Calculated properties

HSE06 gives Zr at the vanadium position in VNb7 (I4/mmm, #139) (on 1 of 4 sublattice sites) a density of states within about 0.4 eV of the Fermi energy of 1.210 states/eV per atom.

HSE06 gives the (110) surface of Mg5Zn (P4/mmm) (4.5 Å film) a computed band gap of 0.00 eV.

HSE06 predicts that AlNi2Ti2 (P4/mbm, #127) has a computed band gap of 0.00 eV.

GAM predicts that Ga3AlZn2Se8 (R-3m, #166) has a transverse elastic wave velocity in the polycrystal of 2.060 km/s and a θ_D from elastic constants of 239.4 K.

r²SCAN predicts that the (1 1 0) surface plane of Cu2Ge3O8 (C2/m, #12) (9.7-Å-thick slab) (remark: not the ground state) has an ionization energy of 6.66 eV.

HSE06 gives CdAg2GeTe3S (P1, #1) a mean separation ⟨d⟩ between sulfur and its 4 closest neighbors of 2.509 Å.

BEEF-vdW gives Ga2In6N5As3 (P3m1, #156) a density of states within about 0.4 eV of the Fermi energy of 0.112 states/eV per atom.

r²SCAN predicts that the (0 0 1) surface plane of NbZrSb (I4/mmm, #139) (14.9-Å-thick slab) has a density of states within about 0.2 eV of the Fermi energy of 0.614 states/eV per atom.

r²SCAN predicts that Ag substituting for Ir in Ca2RuIrSn4 (Amm2) (1 in 4) has a lattice parameter along the a axis of 7.578 Å, a unit cell dimension b of 4.347 Å, a cell length c of 10.95 Å, an average nearest-neighbor distance at the 9-coordinate dopant site of 2.980 Å and a volumetric strain based on volume per atom of 1.040 %.

mBEEF gives TiMg7H16 (Fm-3m, #225) a density of states within about 0.4 eV of the Fermi energy of 0.033 states/eV per atom and a highest spin magnetic moment among all atomic sites of 1.269 μ_B.

AM05 gives Cd2SiGeO6 (R3, #146) (remark: doubtful) a harmonic average of the effective mass of holes over crystal directions of 2.277 m_0.

rev-vdW-DF2 gives BaSi2 (Pnma, #62) a heat of formation of -0.35 eV per atom. Experiment gives it a formation enthalpy of -0.484 eV/atom (powder, Knudsen effusion vapour pressures).